[AM05] CsRbCaCl4 (I4mm, #107), -1.2% (001) biaxial strain: calculated minimum direct band gap = 5.204 eV
[DFT-PBEsol] BiTaSe4 (I41/a) (remark: without LO-TO splitting): highest optical phonon frequency at Γ = 257 cm^-1
[HISS] NaAg2InCl6 (R3, #146): calculated energy band gap = 4.13 eV
[OFR2] Ta4Si3Ge (C2/m): electronic density of states near the Fermi level (within about 0.2 eV) = 0.381 states/eV per atom
[r2SCAN+D3(BJ)] WVS3Te (P3m1, #156): lowest optical phonon frequency at Γ (imaginary shown as negative) = 32.51 cm^-1
[r2SCAN+D3(BJ)-ATM] Rb2TlNO4 (Imm2) (remark: doubtful): harmonic mean of the directional hole effective masses = 2.183 m_e
[DFT-PBEsol] SrSnP (P4/nmm, #129): ρph(300 K) in the ab plane = 26.17 μΩ-cm, e-ph resistivity at 300 K (I ∥ c) = 128.4 μΩ-cm, electron-phonon coupling strength λ = 0.481, electronic mean free path at T = 300 K = 7.461 nm [experimental value: electron–phonon coupling constant 0.55 (tetragonal CaGaN type, single crystal, by McMillan's formula, heat capacity with inverted McMillan formula)]
[hybrid DFT (HSE06)] ScZrTaO6 (P4_2nm, #102), +2.4% (001) biaxial strain: strain perpendicular to the (001) plane = -1.352 %
[MACE-MPA-0 (machine-learned potential)] Cu2GaTlS4 (I-42m, #121): ΔHf = -0.41 eV per atom
[optB88-vdW] Ga3Al2AsSb4 (Imm2, #44), +1.5% [010] uniaxial strain, lateral dimensions fixed: calculated energy band gap = 0.16 eV
[GAM] BaInO6I (P312, #149): conduction-band effective mass = 0.50 m_e
[PBEsol0] bismuth orthoniobate (Cmc2_1, #36): calculated minimum direct band gap = 4.630 eV [experimental value: BiNbO4 (P-1): optical gap 3.36 eV (at an unstated temperature, by diffuse reflectance, on a polycrystal)]
[hybrid DFT (HSE06)] Zr3HfSi4 (Pm, #6): electronic density of states near the Fermi level (within about 0.2 eV) = 0.173 states/eV per atom
[DFT (r2SCAN)] caesium hexafluorogermanate (Fm-3m, #225): conduction-band effective mass = 0.62 m_e
[hybrid DFT (HSE06)] Cu2FeI4 (I-42m): calculated energy band gap = 2.60 eV
[DFT-PBEsol] Zn2Sn2As3Sb (C2, #5): cell length a = 13.33 angstrom, length of lattice vector b = 5.948 angstrom, c lattice constant = 5.952 angstrom, density = 5.614 g/cm³, mean nearest-neighbor separation = 2.514 angstrom, cell angle beta (conventional cell) = 116.4 °